First-principles data

[HSE06] SnGe₄C (P2₁): calculated smallest direct gap = 1.028 eV
[HSE03] cadmium chloride (R3̄m): calculated smallest direct gap = 4.800 eV; vs lab value: band gap 6.4 eV (single crystal, near-normal-incidence reflectance)
[HSE06@PBE] Pb4CdS4Se (Cm): calculated smallest direct gap = 1.263 eV
[GFN1-xTB (tight binding)] 3R-tungsten diselenide, under an applied pressure of 1 GPa: calculated smallest direct gap = 2.076 eV; vs lab value: WSe2 (P63/mmc) at ambient pressure: smallest direct gap 1.62 eV (spectroscopic ellipsometry)
[PBE] MgZnO₂ (R3m): calculated smallest direct gap = 1.733 eV; vs lab value: MgZnO2 (alloy, P63mc): band gap 4.5 eV (film)
[PBE] Ga₂S₂Se (Imm2), -1.2% (100) biaxial strain: calculated smallest direct gap = 0.657 eV
[PBE0@PBE] SnGeO4 (Cmmm), -1% biaxial strain in the (001) plane: calculated smallest direct gap = 3.612 eV
[GW (G0W0 from PBE)] In2GaAlN4 (Cm): calculated smallest direct gap = 1.221 eV
[r2SCAN] TiSi₆C₇ (R3m), -0.75% (0001) biaxial strain: calculated smallest direct gap = 1.645 eV
[r2SCAN] La2In2N3F3 (Pm): calculated smallest direct gap = 1.769 eV
[PBE0+D3(BJ)] TaVO₅ (Pmn2₁), +1.6% biaxial (010) strain at constant perpendicular cell length: calculated smallest direct gap = 4.019 eV
[HSEsol] spinel CdIn2O4 (Fd-3m): calculated smallest direct gap = 2.319 eV